Calculated properties

Calculations on ZrPtGe2 [P4/nmm] (in the ZrCoGe2 lattice) with GGA-PBEsol yield a 300 K lattice-scattering resistivity in the basal plane of 17.63 μΩ·cm, a phonon resistivity ρph parallel to c at T = 300 K of 31.77 μΩ·cm, an electron-phonon coupling constant λ of 0.482 and an electron mean free path λ (300 K) of 7.580 nm.

Experiment gives CuI (F-43m) a formation enthalpy of -67.78 kJ/mol (298 K). With LAK, we obtain for γ-copper monoiodide [F-43m] an E_f of -0.45 eV/atom.

With r2SCAN50, we obtain for Ga3AlPSb3 [Pmm2] an average volume per atom of 25.8 A^3/atom.

Calculations on strontium digermanide [R-3m] with MACE-MPA-0 (machine-learned potential) (remark: without LO-TO splitting) yield a highest phonon wavenumber at q = 0 (without LO–TO splitting) of 192 cm^-1.

With HISS, we obtain for HfV3S3Se5 [P3m1] (in the HfSn3S3Se5 lattice) a calculated E_gap of 0.00 eV.

Calculations on strontium metavanadate [C2/m] with r²SCAN yield a softest optical mode frequency at q = 0 (negative if unstable) of 86.65 cm^-1, an average high-frequency dielectric constant of 4.556 and a polarization-averaged long-wavelength refractive index of 2.135.

With PET-MAD-S 1.6+D3(BJ) (machine-learned potential), we obtain for Al2NP [Pmc21] an E_f of -0.98 eV/atom.

Calculations on Cs2PbClI4Br [I4mm] with r²SCAN (remark: doubtful: the cell and its end members may not have kept one structure) yield an excess enthalpy over a mechanical mixture of I4mm Cs2PbClBr5 and I4mm Cs2PbClI5 of 3.248 meV atom⁻¹.

Calculations on Ca2SnSe2S [Imm2] ((001)-plane biaxial strain: +0.75%) with GGA-PBEsol yield an average volume per atom of 25.2 A^3/atom.

Calculations on ordered Cd0.75Hg0.25O [P2/m] with r2SCAN+D3(BJ) yield an E_f of -1.03 eV/atom.

Calculations on CaNb2O5 [Pmmn] with r²SCAN yield an E_f of -2.84 eV/atom.

With PET-OMAD-S (machine-learned potential), we obtain for TiNb2WN4 [P3m1] an arithmetic mean of the Voigt and Reuss shear moduli of 189.1 GPa, an E_VRH of 468.8 GPa, a single-crystal elastic constant C11 of 541.0 GPa, a single-crystal elastic constant C12 of 161.2 GPa, a single-crystal elastic constant C13 of 166.0 GPa and a single-crystal elastic constant C33 of 638.8 GPa.

With GGA-PBEsol, we obtain for Au2Ni3Sn2 [R-3m] a bulk modulus B of 150 GPa.

Calculations on RuSe2 [P42/mnm] with GGA-PBEsol yield a softest optical mode frequency at q = 0 (negative if unstable) of -54.25 cm^-1.

As measured, La2O2S (P-3m1) has a formation enthalpy of -1724 kJ/mol (powder, average of compiled experimental values). With LDA, we obtain for La2O2S [Pnnm] an E_f of -3.28 eV/atom.

Calculations on PbSi4C5 [I-4m2] with HSE yield a calculated min. direct gap of 1.700 eV.

With GGA-PBEsol, we obtain for HfZrNiSi3 [Amm2] (in the HfTiNiSi3 lattice) a softest optical mode frequency at q = 0 (negative if unstable) of 128.1 cm^-1.

Experimentally, unstrained HfN (cubic, Fm-3m) has a resistivity of 33 μΩ cm (298 K). With r²SCAN, we obtain for rock salt hafnium(III) nitride [Fm-3m] ((111)-plane biaxial strain: +1%) an electron-phonon resistivity at 300 K of 16.6 μΩ·cm.

With SOGGA11-X, we obtain for GaBAs2 [R3m] ((10-10)-plane biaxial strain: +0.5%) a calculated E_gap of 2.71 eV.

With HSE12s, we obtain for molybdenum triboride [R-3m] ((0001)-plane biaxial strain: +2.4%) an average volume per atom of 9.2 A^3/atom.

With r²SCAN, we obtain for TiPt5 [Cmmm] a cell parameter a of 3.879 angstrom, a b lattice parameter of 11.81 angstrom, a lattice constant c of 3.967 angstrom, a theoretical density of 18.70 g/cc and a ⟨dNN⟩ of 2.718 angstrom.

With optB88-vdW, we obtain for KCaI2Br [Cmcm] an effective mass of electrons of 0.68 m_0.

Calculations on CuPt2Zn [I-4m2] with PET-OMat-S (machine-learned potential) yield an E_f of -0.27 eV/atom.

With vdW-DF-C09, we obtain for BaTiP2S8 [P-3] ((0001)-plane biaxial strain: +3%) a calculated min. direct gap of 0.890 eV.

Calculations on Cs2Mg2SbBi [P4mm] with GGA-PBEsol (remark: without LO-TO splitting) yield a highest phonon wavenumber at q = 0 (without LO–TO splitting) of 245 cm^-1.

Calculations on SrCaRu4P4 [Cmmm] with PET-OMAD-S (machine-learned potential) yield a speed of sound (shear waves, polycrystal) of 3.145 km/s and an elastic Debye temperature θD of 403.7 K.

Calculations on In2AlSb3 [P3m1] with r2SCAN+SOC yield an average volume per atom of 33.2 A^3/atom.

With GGA-PBEsol, we obtain for HfTaCN [Pmma] an average volume per atom of 11.2 A^3/atom.

With r²SCAN, we obtain for Ag2HgGeTeS3 [Cm] an average distance between S and its 4 nearest neighbours of 2.493 angstrom and an average distance between Te and its 4 nearest neighbours of 2.759 angstrom.

Calculations on BeZn4S3Te2 [R3m] ((10-10)-plane biaxial strain: -1%) with r²SCAN yield an E_strain of 1.620 meV atom⁻¹ and an average in-plane normal stress (+ tensile, − compressive) of -1.195 GPa.

Calculations on Al6N3PAs2 [P31m] with HSE yield an electronic DOS in a window of about ±0.4 eV centered on the Fermi energy of 0.050 states/eV per atom.

Calculations on LaCo2Si [R-3m] with PBEsol+SOC yield an electronic DOS in a window of about ±0.2 eV centered on the Fermi energy of 0.919 states/eV per atom.